Calculated properties

We ran r2SCAN0 on rutile-type NiF<sub>2</sub> and found that its theoretical band gap is 7.84 eV. In the lab, NiF2 (P42/mnm) shows a band gap of 9.0 eV.

When Li<sub>2</sub>GeO<sub>3</sub> (Cmc2<sub>1</sub>, No. 36) is calculated with rev-vdW-DF2, the lattice constant a is 9.632 Å, the lattice constant b is 5.478 Å and the lattice constant c is 4.894 Å. Experiment gives Li2GeO3 (Cmc21) a = 9.634, b = 5.481, c = 4.843 Å (diffraction, on the paper's own axes).

When Li2ZnGe (F-43m) (on the r2SCAN structure) is calculated with HISS, the theoretical band gap is 0.50 eV.

We ran rVV10 on face-centered cubic Sr and found that its isotropic shear modulus is 7.20 GPa, its isotropic Young's modulus is 18.3 GPa, its isotropic Poisson's ratio is 0.267, its elastic constant C11 is 15.9 GPa, its elastic constant C12 is 11.6 GPa and its elastic constant C13 is 11.6 GPa. Experiment gives it a shear modulus of 6.03 GPa, a Young's modulus of 15.7 GPa (fcc, 300 K, annealed), a Poisson's ratio of 0.28 (α (A1), 298 K), a C11 of 17 GPa (from measured phonon spectra) and a C12 of 9.9 GPa (single crystal, 298 K).

When rock-salt AgBr is calculated with revTPSS (remark: without LO-TO splitting), the top optical phonon is 87 cm-1. When it is measured, the highest zone-centre phonon is 79 cm⁻¹ (290 K, far-infrared reflection).

We ran BLYP on sillenite-type Bi<sub>12</sub>SiO<sub>20</sub> and found that its volume is 17.5 Å³/atom. Experiment gives it a volume of 15.63 Å³/atom (diffraction).

When BaHo<sub>2</sub>ZnO<sub>5</sub> (Pnma, No. 62) is calculated with B3LYP, the static permittivity is 21.2. In experiments on it, the static permittivity is 17.2 (ceramic, at 9.8 GHz).

When monoclinic Ga<sub>2</sub>O<sub>3</sub> is calculated with DFT (PBEsol), the theoretical band gap is 2.22 eV. As measured, Ga2O3 (C2/m) has a band gap of 4.9 eV (direct).

When hexagonal P4O10 (R3c) is calculated with vdW-DF2, the energy of formation is -1.89 eV/atom. In experiments on it, the formation enthalpy is -713.2 kcal/mol (hexagonal (H form), 298 K).

When Cs<sub>2</sub>HfF<sub>6</sub> (P-3m1, No. 164) is calculated with r2SCAN+D3, the energy of formation is -3.74 eV/atom.

When Ni<sub>2</sub>ZrAl (Fm-3m, No. 225) is calculated with rev-vdW-DF2, the energy of formation is -0.63 eV/atom.

When skutterudite IrSb<sub>3</sub> is calculated with optB88-vdW, the volume is 26.1 Å³/atom. As measured, it has a volume of 24.76 Å³/atom (diffraction).

When filled skutterudite CaFe<sub>4</sub>Sb<sub>12</sub> is calculated with BLYP, the spin moment of Fe is 0.96 μB.

When cubic PbF<sub>2</sub> is calculated with LAK, the longitudinal speed of sound is 3.75 km/s, the transverse speed of sound is 1.77 km/s and the Debye temperature is 227 K. As measured, it has a longitudinal speed of sound of 3.431 km/s (fluorite, 300 K, Hill average of single-crystal elastic constants, ultrasonic pulse), a transverse speed of sound of 1.717 km/s (fluorite, single crystal, 300 K, Hill average of single-crystal constants, ultrasonic pulse) and a Debye temperature of 221.2 K (fluorite, 300 K, from elastic constants, from room-temperature elastic constants, Hill average, ultrasonic pulse).

When AlB2-type MgB<sub>2</sub> is calculated with vdW-DF2, the energy of formation is -0.14 eV/atom. Experimentally, MgB2 (P6/mmm) has a formation enthalpy of -13.3 kcal/mol, or -0.192 eV/atom (298 K).

We ran AFQMC on rock-salt PbTe (Fm-3m, No. 225) (based on the r²SCAN-rVV10 crystal structure) (remark: in a supercell of 8 atoms, carried to the infinite crystal by the RPA) and found that its volume is 33.7 Å³/atom. When PbTe (Fm-3m) is measured, the volume is 33.60 Å³/atom (diffraction).

We ran r2SCAN0 on α-Tl and found that its bulk modulus is 35 GPa. When it is measured, the bulk modulus is 37.53 GPa (isothermal).

We ran vdW-DF3-opt2 on half-Heusler HfCoSb and found that its isotropic shear modulus is 84.7 GPa, its isotropic Young's modulus is 214 GPa, its isotropic Poisson's ratio is 0.261, its elastic constant C11 is 286 GPa, its elastic constant C12 is 80.9 GPa and its elastic constant C13 is 80.9 GPa. Experiment gives HfCoSb (F-43m) a Young's modulus of 192 GPa (half-Heusler, polycrystal, PEM).

We ran r2SCAN meta-GGA on alpha-Ta5Si3 (I4/mcm) and found that its energy of formation is -0.66 eV/atom. As measured, it has a formation enthalpy of -76 kcal/mol (298 K).

When matlockite-type BaClF (P4/nmm) is calculated with r2SCAN+D4, the lattice constant a is 4.391 Å and the lattice constant c is 7.221 Å. When it is measured, a = 4.416, c = 7.248 Å (diffraction).

When B2 YAu (Pm-3m) is calculated with optB86b-vdW, the volume is 22.8 Å³/atom. Experimentally, it has a volume of 22.54 Å³/atom (diffraction).

When Na<sub>2</sub>In<sub>2</sub>GeS<sub>6</sub> (Cc, No. 9) is calculated with vdW-DF-cx, the volume is 25.2 Å³/atom. Experimentally, it has a volume of 25.07 Å³/atom (293 K, diffraction).

When Er3Al5O12 (Ia-3d) is calculated with BEEF-vdW, the energy of formation is -3.32 eV/atom.

We ran DFT (PBEsol) on Cs<sub>2</sub>Hg<sub>3</sub>I<sub>8</sub> (Cm, No. 8) and found that its energy of formation is -0.70 eV/atom.

When InSb<sub>2</sub>Se<sub>4</sub>Br (C2/m, No. 12) is calculated with DFT-LDA, the volume is 25.9 Å³/atom. In experiments on InSb2Se4Br (C2/m), the volume is 27.35 Å³/atom (293 K, diffraction).

We ran vdW-DF3-opt2 on CsCl-type RhGa and found that its volume is 13.8 Å³/atom. When it is measured, the volume is 13.55 Å³/atom (diffraction).

We ran r2SCAN+D3 on wolframite-type NiWO<sub>4</sub> (remark: with HSE06's ε∞) and found that its highest phonon at Γ with LO-TO splitting is 901 cm⁻¹.

When orthorhombic K<sub>2</sub>SO<sub>4</sub> is calculated with HSE06 hybrid DFT, the elastic constant C33 is 49.2 GPa, the elastic constant C44 is 7.6 GPa and the elastic constant C66 is 17.6 GPa.

When CsCl-type YMg is calculated with LAK, the elastic constant C33 is 65.1 GPa, the elastic constant C44 is 49.2 GPa and the elastic constant C66 is 49.2 GPa. In the lab, YMg (Pm-3m) shows a C44 of 39 GPa.

When monoclinic ThC<sub>2</sub> is calculated with HSE06 hybrid DFT, the energy of formation is -0.30 eV/atom. In experiments on ThC2 (C2/c), the formation enthalpy is -117.2 kJ/mol (monoclinic, 298 K).

When CsOH (Cmc2<sub>1</sub>, No. 36) is calculated with r2SCAN meta-GGA, the lattice constant a is 4.334 Å, the lattice constant b is 11.424 Å and the lattice constant c is 4.495 Å.

We ran rev-vdW-DF2 on monoclinic MoO<sub>2</sub> and found that its volume is 11.0 Å³/atom. In experiments on it, the volume is 10.96 Å³/atom (diffraction).